{"formula": "Al2GaPd2Pt", "sg": "Cmmm, no. 65", "xc": "PET-OMat-S (machine-learned potential)", "shear modulus (Hill average) [GPa]": 37.68, "Young's modulus (Hill average) [GPa]": 104.4}
{"formula": "NiMnSSe", "sg": "Pmc2_1, no. 26", "xc": "DFT-LDA", "density of states within about 0.2 eV of the Fermi level [states/eV per atom]": 0.426, "spin polarisation near the Fermi level [%]": 77.54, "largest spin moment on one atom [μB]": 3.607}
{"formula": "Al2Na2SSe3", "sg": "P3m1, no. 156", "xc": "PET-OMAD-S+D3(BJ) (machine-learned potential)", "lowest optical phonon at the zone centre (negative if imaginary) [cm⁻¹]": -63.51}
{"formula": "ZnSn2S2Se", "sg": "P3m1, no. 156", "xc": "PET-OMAD-S (machine-learned potential)", "remark": "without LO-TO splitting", "highest zone-center phonon [cm-1]": 336}
{"formula": "LiAlO2", "sg": "P41212", "case": "+0.5% biaxial strain in the (001) plane", "xc": "GGA-PBEsol", "electron effective mass [m_e]": 0.47}
{"formula": "Ni2Pt2GeSi3", "sg": "P4mm, no. 99", "case": "-1% biaxial strain in the (001) plane", "xc": "GGA-PBE", "strain normal to the (001) plane [%]": 0.787}
{"formula": "PtSe", "case": "2D slab", "xc": "LDA+SOC", "density of states within about 0.2 eV of the Fermi level [states/eV per atom]": 0.597}
{"formula": "fluorite MgF2", "sg": "Fm-3m", "xc": "GGA-PBE", "volume [Å³/atom]": 10, "expt.": "MgF2 (P42/mnm): volume = 10.88 Å³/atom (diffraction)"}
{"formula": "AlBP2", "sg": "R3m", "xc": "PBE+D4", "computed smallest direct gap [eV]": 1.430}
{"formula": "Nb3AsP2", "sg": "C2, no. 5", "case": "+1.6% biaxial strain in the (001) plane", "xc": "WC", "computed band gap [eV]": 0.0}
{"formula": "InScN2", "sg": "R-3m, no. 166", "case": "at 2 GPa", "xc": "HSE06 hybrid DFT", "computed band gap [eV]": 3.1}
{"formula": "InRhLa", "sg": "P-62m, no. 189", "xc": "optB88-vdW", "density of states within about 0.2 eV of the Fermi level [states/eV per atom]": 0.792}
{"formula": "In4Se3S", "case": "2D slab, +2.4% biaxial strain in its plane", "xc": "GGA-PBE", "remark": "doubtful", "electron affinity [eV]": 4.8}
{"formula": "Al6Cu2Rh", "sg": "C2/m, no. 12", "case": "at 5 GPa", "xc": "GGA-PBE", "remark": "doubtful", "density of states within about 0.2 eV of the Fermi level [states/eV per atom]": 0.277}
{"formula": "Co3VN", "sg": "Pm-3m, no. 221", "xc": "GGA-PBE", "volume [Å³/atom]": 11}
{"formula": "Ge5SiC2", "sg": "R3m, no. 160", "case": "-1% biaxial strain in the (0001) plane", "xc": "AM05", "density of states within about 0.2 eV of the Fermi level [states/eV per atom]": 0.111, "energy relative to the unstrained cell [meV/atom]": 1.998, "mean in-plane stress, positive in tension [GPa]": -1.744}